Computed values

When CsRbZrF6 (space group P3m1, #156) is calculated with PET-MAD-S 1.6 (machine-learned potential), the volume per atom is 18.5 Å³/atom.

We ran PW91 on SnSi5C6 (space group P3m1, #156) and found that its CBM effective mass is 0.43 m0.

We ran DFT-PBEsol on ZrN (zirconium(III) nitride) (space group P63/mmc, #194) and found that its crystal density is 7.415 g/cm3, its average nearest-neighbor distance is 2.277 Å, its unit cell dimension a is 3.163 Å, its c-axis length is 5.441 Å and its ⟨dNN⟩ (Zr site, 6-fold coordination) is 2.277 Å. In experiments on ZrN (Fm-3m), the density is 7.32 g/cm³ (theoretical density).

When ordered Sc0.5In0.5N (space group R-3m, #166) ([1-100] axis strained uniaxially by +1.5%) is calculated with PET-MAD-S 1.6 (machine-learned potential), the energy relative to the unstrained structure is 2.680 meV atom⁻¹ and the axial stress under uniaxial loading (tensile positive) is 4.732 GPa.

We ran r²SCAN+SOC on La (lanthanum metal) (space group I4/mmm, #139) and found that its volume per atom is 37.1 Å³/atom. Experiment gives La (Fm-3m) a volume of 37.30 Å³/atom (diffraction).

When SbB7P8 (space group Pmm2, #25) is calculated with GFN1-xTB (tight binding), the volume per atom is 16.7 Å³/atom.

We ran DFT-PBEsol on Mg2SnGeO6 (space group R3) and found that its E_f is -2.15 eV/atom.

When ScAlO3 (scandium orthoaluminate) (space group R-3, #148) (at 4.5 gigapascals) is calculated with DFT-PBEsol, the unit cell dimension a is 5.006 Å, the c-axis length is 13.58 Å, the crystal density is 4.055 g/cm3, the average nearest-neighbor distance is 1.908 Å and the ⟨dNN⟩ (Sc site, 3-fold coordination) is 2.016 Å. When ScAlO3 (perovskite, Pnma) at ambient pressure is measured, the density is 4.28 g/cm³.